Computed values

When a two-dimensional structure of GaInS2 (keeping the InGaSe2 lattice) is calculated with PBE, the EA is 5.07 eV.
When trigonal Al2LuO6Sc in P-3m1, trigonal is calculated with PBE, the hole conductivity effective mass (directional harmonic mean) is 1.127 m_e.
We ran BLYP on tetragonal CuO (copper monoxide) in P42/mnm, tetragonal and found that its lowest zone-center optical phonon frequency (negative if imaginary) is 42.88 cm⁻¹.
We ran PBE+D3 on rhombohedral AlF6Ga in R-3, rhombohedral and found that its calculated minimum direct energy gap is 5.725 eV.
We ran GFN1-xTB (tight binding) on monoclinic NbS4W in Cm, monoclinic (under biaxial strain of +1.2% in the (100) plane) and found that its calculated band gap is 0.00 eV.
We ran revPBE on hcp Nb in P63/mmc and found that its V/N is 18.8 Å^3/atom. In the lab, Nb (Im-3m) shows a volume of 18.56 Å³/atom (diffraction).
We ran PBE on Sc4InN5 in I4/mmm and found that its ΔEf is -1.44 eV/atom.
When trigonal MoSTe in P3m1, trigonal is calculated with HSE06 (remark: doubtful: the step to a band edge, which was taken from another method's bands, may not hold here), the calculated band gap is 0.00 eV.
We ran PBEsol+D3(BJ) on epsilon-indium(II) selenide and found that its ΔEf is -0.44 eV/atom. As measured, InSe (rhombohedral, R3m) has a formation enthalpy of -118 kJ/mol (298 K).
We ran r2SCAN on WGeSi2O8 in P3m1 and found that its ΔEf is -2.13 eV/atom.
We ran PBE on AgYS2 in R-3m and found that its V/N is 21.6 Å^3/atom.
When trigonal CoCuNi in P3m1, trigonal is calculated with EAM (force field), the isotropic shear modulus μ (Hill approximation) is 70.33 GPa, the Hill-averaged Young's modulus is 183.2 GPa, the elastic stiffness constant C11 is 276.0 GPa, the elastic stiffness constant C12 is 108.6 GPa, the elastic stiffness constant C13 is 82.78 GPa and the elastic stiffness constant C33 is 291.2 GPa.
When hcp metallic silver (under biaxial strain of -1% in the (0001) plane) is calculated with PBE (remark: doubtful), the energy difference ΔE with respect to the unstrained lattice is 2.104 meV/atom.
When beta-silver monoiodide in P63mc, hexagonal is calculated with GFN1-xTB (tight binding), the calculated minimum direct energy gap is 2.673 eV. When it is measured, the band gap is 2.8 eV.
We ran optB86b-vdW on tetragonal C3Hf2W in I4/mmm, tetragonal and found that its V/N is 11.6 Å^3/atom.
When rhombohedral STeZn2 in R3m, rhombohedral is calculated with PET-OMat-S (machine-learned potential), the V/N is 24.8 Å^3/atom.
We ran HSE06@PBE on a sheet of LiBiCl4 and found that its calculated band gap is 3.84 eV.
We ran AM05 on NiCuAl2 in R3m (remark: doubtful) and found that its mean magnitude of the group velocity on the Fermi surface is 4.977 10⁵ m/s.
When trigonal HfO6Ta2 in P-3m1, trigonal is calculated with PBE, the DOS within ~0.2 eV of EF is 0.287 states/eV per atom.
We ran PBEsol on orthorhombic B2CoFe in Pmn21, orthorhombic (under biaxial strain of +1% in the (001) plane) and found that its net magnetic moment μ is 0.28 Bohr magnetons per atom.
When rhombohedral NaS2Yb in R-3m, rhombohedral is calculated with HSEsol (remark: 4f levels left out), the calculated band gap is 3.14 eV. In the lab, it shows a band gap of 2.7 eV (optical absorption).
We ran PBEsol on a two-dimensional structure of BiInSe2Te (in-plane εxx = εyy = -0.5%) and found that its energy difference ΔE with respect to the unstrained lattice is 0.574 meV/atom and its average in-plane stress (tensile positive) is -0.445 N/m.
When Hf2Si3Ge5 in R3m is calculated with PBE, the ΔEf is 0.22 eV/atom.
When wurtzite aluminium antimonide (under biaxial strain of +0.5% in the (11-20) plane) is calculated with PBE (remark: doubtful), the static dielectric constant is 13.2. Experiment gives unstrained AlSb (F-43m) a static permittivity of 12.04.
When Pb3Ag3AsP2 in P-6 is calculated with PBE (remark: doubtful: it includes the strain energy of another functional's geometry), the ΔEf is 0.11 eV/atom.
We ran rev-vdW-DF2 on tetragonal CuO2Pb in P4mm, tetragonal (remark: doubtful) and found that its DOS within ~0.2 eV of EF is 0.274 states/eV per atom.
When tetragonal BiLiO6Sn2 in P4/mmm, tetragonal is calculated with mBJ, the me* is 0.40 m_e.
We ran non-SCC DFTB (tight binding) on w-boron nitride in P63mc, hexagonal (under biaxial strain of +3% in the (0001) plane) and found that its V/N is 6.7 Å^3/atom. Experimentally, unstrained BN (F-43m) has a volume of 5.91 Å³/atom (diffraction).
We ran r2SCAN on tetragonal Bi2Fe2Rb in I4/mmm, tetragonal (magnetic moments reversed on every other (110) plane) (remark: doubtful: it includes the strain energy of another functional's geometry) and found that its energy relative to the ferromagnetically initialized state is 148.9 meV per Fe atom.
When anatase titanium(IV) oxide in I41/amd, tetragonal is calculated with MACE-MPA-0+D3(BJ) (machine-learned potential), the ΔEf is -3.22 eV/atom. When TiO2 (I41/amd) is measured, the formation enthalpy is -938.7 kJ/mol (298 K, NIST-JANAF thermochemical tables).
When tetragonal CuO6Pb2W in I4/m, tetragonal (uniaxial [001] strain of +3%) is calculated with PW91 (remark: doubtful: the run may have ended in a false, metastable or unconverged electronic or spin state), the DOS within ~0.2 eV of EF is 0.288 states/eV per atom and the largest on-site spin moment is 0.000 μ_B.
We ran PBE on MnAl in Pm-3m (on the lattice of MnZn) (remark: doubtful) and found that its DOS within ~0.4 eV of EF is 1.583 states/eV per atom.